Calculated properties

Compound & Symmetry & Functional & Remark & ΔHf [eV per atom] & experiment \\
\hline
TlKHgTe & F4̄3m & MS-B86bl & - & -0.48 & - \\
HgZn₇S₈ & P3m1 & r2SCAN & - & -0.89 & - \\
ZnGeO₃ & C2/m & PBEsol & - & -1.60 & - \\
In₂WO₆ & P3̄1m & LAK & - & -2.10 & - \\
RbCdCl₃ & P6₃/mmc & rev-vdW-DF2 & doubtful: it includes the strain energy of another functional's geometry & -1.60 & RbCdCl3 (Pnma): formation enthalpy -856.3 kJ/mol, or -1.775 eV per atom (by solution calorimetry) \\
NbCd₃ & Pm3̄m & r2SCAN & - & 0.11 & - \\
HfZr₃I₈ & R3m & LDA & doubtful: it includes the strain energy of another functional's geometry & -1.27 & - \\
Al2Ti4O11 & P-1 & SCAN+rVV10 & doubtful: it includes the strain energy of another functional's geometry & -3.25 & - \\
CuAuSn & R3̄m & PBEsol & - & -0.03 & - \\
LiAgTa₂O₆ & R3 & PBEsol & - & -2.37 & - \\
Cu₅S₂SeTe₂ & R3m & r2SCAN & - & -0.15 & - \\
Ba2Sr2Ag4Sb3As & Cm & PBEsol & doubtful: it relaxed to a cell whose proportions differ from the given one's by over 8% & -0.78 & - \\
Hf₃BN₂ & Immm & LDA & doubtful: it includes the strain energy of another functional's geometry & -1.71 & - \\
Ba₂ScO₃F & P4/nmm & PBEsol & - & -3.34 & - \\
ZrPt3S3Se5 & Pm & LDA & doubtful: it includes the strain energy of another functional's geometry & -0.65 & - \\
Ta₂Pd & P4/nmm & PBEsol & - & -0.27 & - \\
NaO₄Cl & I4̄2m & LDA & - & -0.92 & NaO4Cl (rhombic, Cmcm): formation enthalpy -0.66 eV/atom (298 K) \\
Au₂Zn₄GeSi & P6̄m2 & MACE-MPA-0 (machine-learned potential) & - & 0.10 & - \\
Cs₂AgIrCl₆ & Fm3̄m & MS2 & doubtful: it includes the strain energy of another functional's geometry & -1.18 & - \\
MgCu₂VTe₄ & I4̄2m & r2SCAN & - & -0.36 & - \\
NiAuSn & I4/mmm & MACE-MPA-0 (machine-learned potential) & - & -0.12 & - \\
Pd4Al3 & Immm & optB88-vdW & - & -0.71 & - \\
BaRh₂Ge₂ & I4/mmm & HSE06 & doubtful: it includes the strain energy of another functional's geometry & -0.90 & - \\
AgInSO5 & C2/c & PBEsol & - & -1.21 & - \\